When a sheet of Ge2SbScSe5 (+2% biaxial strain in its plane) is calculated with PBEsol (remark: doubtful), the electron affinity is 4.46 eV.
When CrSi (Pm-3m) is calculated with MACE-MPA-0 (machine-learned potential), the cell volume per atom is 11.9 Å³ per atom. When CrSi (P213) is measured, the volume is 12.33 Å³/atom (diffraction).
We ran PBE+D3(BJ) on MoReS3Se (Pm, monoclinic) (+3% biaxial strain in the (001) plane, other dimensions held) and found that its DOS within ~0.4 eV of EF is 0.456 states/eV per atom, its ΔE vs. the undeformed cell is 15.82 meV per atom and its direction-averaged in-plane stress σip (positive for tension) is 4.423 GPa.
We ran HSE06@PBE on a sheet of GeAs2STe3 (remark: doubtful: the step to a band edge, which was taken from another method's bands, may not hold here) and found that its electron affinity is 4.55 eV.
We ran MS2 on Au3PS3 (R3c, rhombohedral) (on the lattice of Ag3PS3) and found that its calculated band gap Eg is 1.84 eV.
We ran RPBE on a sheet of RuTiCl6 and found that its IP is 5.80 eV.
When a sheet of vanadium telluride (VTe2) is calculated with PBE, the work function Φ is 4.55 eV.
When a sheet of ZrTiSnSe6 is calculated with HSE06, the calculated band gap Eg is 0.97 eV.
When rubidium potassium aluminum bromide (RbKAl2Br8) (Cmmm, orthorhombic) is calculated with r2SCAN+rVV10 (remark: without LO-TO splitting), the highest phonon wavenumber at q = 0 (without LO–TO splitting) is 328 1/cm.
We ran r2SCAN on L12 HfRh3 (at 12 GPa) and found that its DOS within ~0.2 eV of EF is 0.737 states/eV per atom, its Fermi velocity averaged over the Fermi surface is 4.973 10⁵ m/s and its melting point is 2677 K. When HfRh3 (Pm-3m) at ambient pressure is measured, the melting point is 2278 K (quoted from Okamoto's review of the experimental Hf-Rh phase diagram).
We ran PBE on HfZrN2 (P4/mmm) (+1% biaxial strain in the (001) plane) and found that its DOS within ~0.2 eV of EF is 0.317 states/eV per atom, its Fermi velocity averaged over the Fermi surface is 10.03 10⁵ m/s, its ΔE vs. the undeformed cell is 4.536 meV per atom and its direction-averaged in-plane stress σip (positive for tension) is 6.010 GPa.
We ran PET-OMAD-S (machine-learned potential) on Sn3STe2 (P-3m1, trigonal) (remark: without LO-TO splitting) and found that its highest phonon wavenumber at q = 0 (without LO–TO splitting) is 172 1/cm.
We ran revPBE on Sc2PCl3 (P4/mmm, tetragonal) and found that its cell volume per atom is 23.5 Å³ per atom.
We ran LDA on Co6TiSiGe5 (P6mm) and found that its DOS within ~0.4 eV of EF is 0.771 states/eV per atom and its maximum site-projected spin moment is 0.003 μ_B.
We ran PBEsol on tungsten oxide (WO3) (P-42_1m, tetragonal) and found that its calculated band gap Eg is 1.17 eV. As measured, WO3 (phase not stated) has a band gap of 2.8 eV (indirect, approximate).
When yttrium aluminum oxide (YAlO3) (Imma, orthorhombic) is calculated with MACE-MPA-0 (machine-learned potential), the Debye temperature ΘD from the average sound velocity is 603.5 K.